DFT results

| crystal | space group | system | method | remark | highest zone-center phonon [cm⁻¹] | experiment |
|---|---|---|---|---|---|---|
| CdMgS2 | P3m1 | - | PET-OMat-S (machine-learned potential) | without LO-TO splitting | 316 | - |
| Mg2CdZnO4 | P3m1 | +2% biaxial strain in the (11-20) plane | PBEsol | without LO-TO splitting | 601 | - |
| BaSrZr2O6 | P4/mmm | - | PBEsol | without LO-TO splitting | 757 | - |
| carbon | - | isolated sheet, -3% uniaxial strain along a shortest lattice vector | LDA | without LO-TO splitting | 1683 | - |
| scandium nickel phosphide ScNiP | F-43m, #216 | - | LDA | without LO-TO splitting | 328 | - |
| GaAlPSb | R3m | - | PBEsol | without LO-TO splitting | 378 | - |
| Hg4S3Se | C2/m, #12 | - | SevenNet-l3i5 (machine-learned potential) | without LO-TO splitting | 214 | - |
| chalcopyrite magnesium silicon nitride | I-42d, #122 | -3.6% biaxial strain in the (001) plane, other dimensions held | PBEsol | without LO-TO splitting | 929 | unstrained MgSiN2 (wurtzite-derived orthorhombic, Pna21): highest zone-centre phonon = 1026 cm⁻¹ (powder, Raman) |
| fluorite-type cobalt disilicide | - | -1.5% uniaxial strain along [110] | MACE-MPA-0 (machine-learned potential) | without LO-TO splitting | 326 | - |
| indium gallium aluminum oxide InGa2AlO6 | R3, #146 | - | MACE-MPA-0 (machine-learned potential) | without LO-TO splitting | 650 | - |
| HfSnO4 | Cmmm | +2.4% biaxial strain in the (001) plane, other dimensions held | PBEsol | without LO-TO splitting | 705 | - |
| alpha-Zr | P63/mmc | - | PET-OMat-S (machine-learned potential) | without LO-TO splitting | 138 | - |
| vacancy-ordered double perovskite cesium tellurium chloride | - | - | LDA | without LO-TO splitting | 282 | highest zone-centre phonon = 289 cm⁻¹ (single crystal, Raman) |
| ScLuSi2O7 | C2, #5 | - | MACE-MPA-0 (machine-learned potential) | without LO-TO splitting | 1064 | - |
| Zn3Ge3P4F4 | Imm2, #44 | - | SevenNet-0 (machine-learned potential) | doubtful: it relaxed to a cell whose proportions differ from the given one's by over 8%; without LO-TO splitting | 348 | - |
| LiSbOSe | R3m | - | SevenNet-l3i5 (machine-learned potential) | without LO-TO splitting | 304 | - |
| HgZnS2 | P3m1 | -1.6% uniaxial strain along [0001] | Stillinger-Weber (force field) | without LO-TO splitting | 455 | - |
| rock-salt hafnium carbide | - | +1% biaxial strain in the (001) plane, other dimensions held | PBEsol | without LO-TO splitting | 453 | - |
| lead hafnium tin oxide Pb2HfSnO6 | I4/m, #87 | - | MACE-MPA-0 (machine-learned potential) | without LO-TO splitting | 722 | - |
| Fe-Pt-Ni compound Fe2Pt3Ni3 | P-4m2, #115 | - | PET-OMat-S (machine-learned potential) | without LO-TO splitting | 246 | - |
| SrAuSi3 | I4mm | +1.5% biaxial strain in the (001) plane | r2SCAN | without LO-TO splitting | 353 | - |
| vanadium molybdenum hydride VMoH | Cm, #8 | - | PET-OMat-S (machine-learned potential) | without LO-TO splitting | 1439 | - |
| Ba2HfPbO6 | P4/mmm | - | MACE-MPA-0 (machine-learned potential) | without LO-TO splitting | 645 | - |
| lanthanum dialuminide | Fd-3m, #227 | on the lattice of CaAl2 | PBEsol | without LO-TO splitting | 354 | - |
| In8TeSSe6 | R3m, #160 | - | PBE+D3(BJ) | without LO-TO splitting | 261 | - |
| lithium iridium molybdenum oxide Li2IrMoO6 | R-3, #148 | - | PET-OMat-S (machine-learned potential) | without LO-TO splitting | 783 | - |
| KBBF (Be2KBO3F2) | R32, #155 | - | PBE | without LO-TO splitting | 1273 | - |
| Al3As2Sb | P3m1, #156 | - | PBEsol | without LO-TO splitting | 368 | - |
| TaNS | P21/c, #14 | - | LDA | without LO-TO splitting | 751 | - |
| yttrium scandium aluminum oxide YScAl2O6 | P-3m1, #164 | - | PBEsol | without LO-TO splitting | 814 | - |
| Ta-Mo-Hg compound Ta2MoHg | Fm-3m, #225 | - | LDA | without LO-TO splitting | 188 | - |
| magnesium hafnium nitride Mg4HfN4 | P-43m, #215 | - | PBEsol | without LO-TO splitting | 673 | - |